CaCu5-type lanthanum pentanickel; r2SCAN, at 300 K with vibrations; vibrationally corrected r²SCAN volume at 300 K: 14.14 Å^3/atom; vs lab value: volume 14.42 Å³/atom (diffraction)
strontium lutetium oxide (Pnma); r2SCAN, at 300 K with vibrations; vibrationally corrected r²SCAN volume at 300 K: 14.07 Å^3/atom
gallium(III) arsenide; r2SCAN, at 300 K with vibrations; vibrationally corrected r²SCAN volume at 300 K: 22.91 Å^3/atom; vs lab value: volume 22.59 Å³/atom (diffraction)
Ti2GeC MAX phase; r2SCAN, at 300 K with vibrations; vibrationally corrected r²SCAN volume at 300 K: 13.44 Å^3/atom
YAlO3 (Pnma); r2SCAN, at 300 K with vibrations; vibrationally corrected r²SCAN volume at 300 K: 10.29 Å^3/atom; vs lab value: YAlO3 (P63/mmc): volume 12.34 Å³/atom (diffraction)
double perovskite Sr2InOsO6; r2SCAN, at 300 K with vibrations; vibrationally corrected r²SCAN volume at 300 K: 13.27 Å^3/atom
Er4Sb3 (I-43d); r2SCAN+rVV10, at 300 K with vibrations; vibrationally corrected r²SCAN volume at 300 K: 26.59 Å^3/atom
Zn3BeS4 (I-42m); r2SCAN, at 300 K with vibrations; vibrationally corrected r²SCAN volume at 300 K: 18.33 Å^3/atom
Na3Si3N5 (P-1); r2SCAN, at 300 K with vibrations; vibrationally corrected r²SCAN volume at 300 K: 12.00 Å^3/atom
Cu2ZnSnSe2S2 (Fmm2); r2SCAN, at 300 K with vibrations; vibrationally corrected r²SCAN volume at 300 K: 21.62 Å^3/atom
Tm13In2 (C2/m); r2SCAN+rVV10, at 300 K with vibrations; vibrationally corrected r²SCAN volume at 300 K: 28.43 Å^3/atom
SrTe3O8 (C2/c); r2SCAN, at 300 K with vibrations; vibrationally corrected r²SCAN volume at 300 K: 14.69 Å^3/atom; vs lab value: SrTe3O8 (P42/m): volume 13.15 Å³/atom (295 K, diffraction)
Sc4Sb3Te (Pm-3m); r2SCAN+rVV10, at 300 K with vibrations; vibrationally corrected r²SCAN volume at 300 K: 25.36 Å^3/atom
CaPdAlSi2 (I-4m2); r2SCAN, at 300 K with vibrations; vibrationally corrected r²SCAN volume at 300 K: 17.81 Å^3/atom
Nb2Pt (P42/mnm); r2SCAN, at 300 K with vibrations; vibrationally corrected r²SCAN volume at 300 K: 17.11 Å^3/atom
lutetium(III) sulfide (R-3c); r2SCAN, at 300 K with vibrations; vibrationally corrected r²SCAN volume at 300 K: 23.86 Å^3/atom